We ran HSE06 with spin–orbit coupling on holes in orthorhombic AsPO₅ [P2₁2₁2₁] (remark: The holes are so heavy that they may hop rather than move in bands, which the calculation assumes) and found that its peak τ-scaled power factor σS²/τ at 300 K is 12 ×10¹⁰ W/(m K² s), its peak τ-scaled power factor σS²/τ at 600 K is 17 ×10¹⁰ W/(m K² s) and its peak τ-scaled power factor σS²/τ at 900 K is 19 ×10¹⁰ W/(m K² s).
We ran r2SCAN+rVV10 on 3R-WS2 [R3m] (at 300 K) and found that its lattice thermal conductivity (κ_l) along [100] is 200 W m-1 K-1, its κ_L along b is 200 W m-1 K-1 and its phonon thermal conductivity parallel to c is 3.0 W m-1 K-1. As measured, WS2 (P63/mmc) has a thermal conductivity of 124 W/(m K) (in the basal plane, 295 K) and a thermal conductivity of 1.7 W/(m K) (along c, 295 K).
We ran r2SCAN meta-GGA on tetragonal LaCuSb₂ [P4/nmm] and found that its T_c assuming an effective Coulomb repulsion μ* of 0.10 is 1.2 K and its T_c assuming an effective Coulomb repulsion μ* of 0.16 is 0.38 K.
When negative charge carriers (e⁻) in monoclinic ditin trisulfide (Sn₂S₃) [P2₁/m] is calculated with HSE06 with spin–orbit coupling, the 300 K Seebeck coefficient when doped to 1e+18 carriers per cubic centimeter is -493 uV/K, the 300 K Seebeck coefficient when doped to 1e+19 carriers per cubic centimeter is -300 uV/K, the 300 K Seebeck coefficient when doped to 1e+20 carriers per cubic centimeter is -135 uV/K and the 300 K Seebeck coefficient when doped to 1e+21 carriers per cubic centimeter is -50 uV/K.
We ran GGA-PBEsol on Cu3Au-type Sc₃In and found that its resistivity ρ at 300 K is 41 μΩ-cm.
We ran r2SCAN+rVV10 on rhombohedral MnPt₃O₈ [R3̄m] (at a temperature of 600 K) and found that its lattice thermal conductivity (κ_l) along [100] is 53 W m-1 K-1, its κ_L along b is 53 W m-1 K-1 and its phonon thermal conductivity parallel to c is 2.4 W m-1 K-1.
We ran r2SCAN meta-GGA on orthorhombic Cu₃TaSe₂S₂ [Cmm2] (at a temperature of 300 K) and found that its 100 × F_cubic/F_harmonic at classical thermal displacements is 19, its percentage contribution of four-phonon processes to the scattering of heat-carrying phonons is 12 and its percentage contribution of tunneling to thermal conductivity is 1.
We ran r2SCAN meta-GGA on orthorhombic PdTiO₄ [Cmmm] (at a temperature of 600 K) and found that its median speed of the phonons responsible for heat conduction along the hardest heat-flow direction is 2.7 km/s and its median phonon lifetime (heat-carrying modes, minimum-κ direction) is 2.0 ps.
When hexagonal strontium fluoroapatite (Sr₅(PO₄)₃F) [P6₃/m] is calculated with r2SCAN meta-GGA, the √⟨u²⟩ per Cartesian component for Sr at 298 K is 0.087 angstrom, the √⟨u²⟩ per Cartesian component for P at 298 K is 0.072 angstrom, the √⟨u²⟩ per Cartesian component for O at 298 K is 0.106 angstrom and the √⟨u²⟩ per Cartesian component for F at 298 K is 0.155 angstrom.
When TiNi2Cu [Pmmn] is calculated with r2SCAN meta-GGA, the √⟨u²⟩ per Cartesian component for Ti at 298 K is 0.070 angstrom, the √⟨u²⟩ per Cartesian component for Ni at 298 K is 0.072 angstrom and the √⟨u²⟩ per Cartesian component for Cu at 298 K is 0.072 angstrom.
When cubic TiTa₃C₄ [Pm3̄m] is calculated with PBEsol with spin–orbit coupling, the superconducting energy gap is 0.78 meV, the relative spread of SC gap values is 32 %, the London length λ_L is 35 nm, the coherence length in the superconducting state is 140 nm, the phonon-enhanced Sommerfeld coefficient is 9.4 mJ/(K² mol of formula units) and the D(E_F) including both spins is 0.31 per eV per atom.
We ran r2SCAN+U on rhombohedral CoGa(BO₃)₂ [R3̄] and found that its O c-axis RMS displacement at 298 K is 0.070 angstrom and its r.m.s. amplitude of thermal vibration of O transverse to the c-axis at T = 298 K is 0.057 angstrom.